Calculated properties

SbTe$_5$ (No. 10), ε$_{biax}$ = +3% in the (001) plane | LDA (remark: without LO-TO splitting) | highest Γ-point phonon frequency: 141 cm-1
ordered MgS$_{0.5}$Te$_{0.5}$ (No. 156) | PBEsol (remark: without LO-TO splitting) | highest Γ-point phonon frequency: 343 cm-1
MgPd$_5$As (No. 123) | HSE06 (remark: without LO-TO splitting) | highest Γ-point phonon frequency: 243 cm-1
Mg2CdZn2O5 (R-3m), -0.75% uniaxial strain along [1-100] | PBEsol (remark: without LO-TO splitting) | highest Γ-point phonon frequency: 603 cm-1
Sc$_2$HfZn$_6$ (No. 191) | MACE-MPA-0 (machine-learned potential) (remark: without LO-TO splitting) | highest Γ-point phonon frequency: 219 cm-1
Al$_3$P$_2$As (No. 44) | PET-MAD-S 1.6 (machine-learned potential) (remark: without LO-TO splitting) | highest Γ-point phonon frequency: 429 cm-1
CaPt$_3$B (No. 187) | MACE-MPA-0 (machine-learned potential) (remark: without LO-TO splitting) | highest Γ-point phonon frequency: 490 cm-1
ZnO (P42/mmc) | PBEsol (remark: without LO-TO splitting) | highest Γ-point phonon frequency: 615 cm-1 [measured: ZnO (P63mc): highest zone-centre phonon 552 cm⁻¹ (the silent B1 mode, at 10 K, by inelastic neutron scattering, on a single crystal)]
ZrPd$_3$Au$_2$ (No. 65), ε$_{biax}$ = +2% in the (001) plane | PBEsol (remark: without LO-TO splitting) | highest Γ-point phonon frequency: 193 cm-1
Cd$_2$Sn$_2$SSe$_3$ (No. 156) | PBEsol (remark: without LO-TO splitting) | highest Γ-point phonon frequency: 231 cm-1
InGa5Sb6 (P3m1) | r²SCAN (remark: without LO-TO splitting) | highest Γ-point phonon frequency: 221 cm-1
MnRh$_2$Al$_3$ (No. 123), ε$_{biax}$ = +1.5% in the (001) plane | SevenNet-0 (machine-learned potential) (remark: without LO-TO splitting) | highest Γ-point phonon frequency: 370 cm-1
CaInN (No. 129), cell parameters taken from SrInN | PET-MAD-S 1.6 (machine-learned potential) (remark: without LO-TO splitting) | highest Γ-point phonon frequency: 627 cm-1
Ba$_2$TaO$_4$ (No. 139), external pressure of 2 GPa | SevenNet-0 (machine-learned potential) (remark: without LO-TO splitting) | highest Γ-point phonon frequency: 476 cm-1
Co$_2$IrSi$_3$ (No. 123), cell parameters taken from Ru$_2$IrSi$_3$ | MACE-MPA-0 (machine-learned potential) (remark: without LO-TO splitting) | highest Γ-point phonon frequency: 305 cm-1
PbSi$_7$C$_2$Ge$_6$ (No. 44) | PBEsol (remark: without LO-TO splitting) | highest Γ-point phonon frequency: 624 cm-1